Calculated properties

ordered In0.6Al0.4Sb(100) (Imm2, #44) (6.8 Å thin film) was studied in DFT (PBEsol), where its VBM depth below vacuum equals 4.75 eV.

Within SCAN+rVV10, a (110)-oriented film of ordered AlP0.5As0.5 (approximately 8 Å thick, with N on the outermost As sites) is found to have a VBM depth below vacuum of 5.31 eV.

Cs2GeCl5Br(100) (I4mm, #107) (11.0 Å thin film) was studied in hybrid DFT (HSE06), where its VBM depth below vacuum equals 7.54 eV.

lanthanum diselenide(001) (P21/c, #14) (4.2 Å thin film) was studied in DFT (r2SCAN), where its VBM depth below vacuum equals 6.11 eV.

In3Al2As4Sb(100) (Imm2, #44) (8.5 Å thin film) was studied in HISS, where its VBM depth below vacuum equals 5.55 eV.

Within DFT (PBEsol), Cd2SnGeP4(100) (I-4, #82) (14.5 Å thin film) is found to have a VBM depth below vacuum of 4.97 eV.

Within vdW-DF-C09, a freestanding sheet of antimony triselenide (P21/c, #14) (1-layer slab) is found to have a VBM depth below vacuum of 5.13 eV. When Sb2Se3 (orthorhombic, Pbnm setting, Pnma) is measured, the ionisation energy is 5.13 eV ((100) face, XPS valence band edge and secondary electron cut-off).

Within DFT (r2SCAN), the (001) surface of Pb2RuBiO6 (P21/c) (4.2 Å film) (remark: not the ground state) is found to have a VBM depth below vacuum of 4.46 eV.

Within hybrid DFT (HSE06), AcZn2VN4(100) (I-42m, #121) (5.3 Å thin film) is found to have a VBM depth below vacuum of 5.15 eV.

Within r2SCAN+D3(BJ), ordered Cd0.4Zn0.6S(010) (Cm, #8) (7.8 Å thin film) is found to have a VBM depth below vacuum of 6.28 eV.

Within DFT (r2SCAN), Ir substituting for Rh in a sheet of RhSbS3 (1 in 8) is found to have a VBM depth below vacuum of 5.20 eV.

Within HSEsol, Ga2AlSb3(100) (Cmc21, #36) (19.4 Å thin film) is found to have a VBM depth below vacuum of 4.96 eV.

Within DFT (PBEsol), KCdAs(100) (P4/nmm, #129) (4.5 Å thin film) is found to have a VBM depth below vacuum of 2.61 eV.

A (11-20)-oriented film of FrLuSe2 (roughly 8 angstroms thick, using the ordered phase's crystallographic axes) was studied in hybrid DFT (HSE06), where its VBM depth below vacuum equals 4.69 eV.

The (11-20) surface of InAl2BAs4 (R3m) (9.8 Å film) was studied in hybrid DFT (HSE06), where its VBM depth below vacuum equals 5.15 eV.

RbLiTeCl6(11-20) (P312, #149) (9.9 Å thin film) was studied in hybrid DFT (HSE06), where its VBM depth below vacuum equals 7.30 eV.

ordered Cd0.5Hg0.5S(100) (P-4m2, #115) (6.2 Å thin film) was studied in hybrid DFT (HSE06), where its VBM depth below vacuum equals 6.22 eV.

A freestanding sheet of WMoSe2Te2 (C2/m, #12) (1-layer slab) was studied in r2SCAN+D3(BJ) (remark: doubtful), where its VBM depth below vacuum equals 5.60 eV.

thallium gallium diselenide(100) (I4/mcm, #140) (4.0 Å thin film) was studied in hybrid DFT (HSE06), where its VBM depth below vacuum equals 6.08 eV.

Within HSE06+D3(BJ), a freestanding sheet of ordered GaSe0.75S0.25 (C2/m, #12) (thickness of 2 layers) is found to have a VBM depth below vacuum of 6.12 eV.

Within HISS+SOC, ScAgTe2(11-20) (P-3m1, #164) (10.4 Å thin film) is found to have a VBM depth below vacuum of 5.71 eV.

Within DFT-LDA, a freestanding sheet of Sn3S4Se2 (C2/m, #12) (thickness of 2 layers) is found to have a VBM depth below vacuum of 6.22 eV.

Within rMS-RPBEl, a freestanding sheet of YBiO2I2 (remark: doubtful) is found to have a VBM depth below vacuum of 6.22 eV.

Cs3AgF4(100) (Immm, #71) (6.0 Å thin film) was studied in HISS, where its VBM depth below vacuum equals 4.64 eV.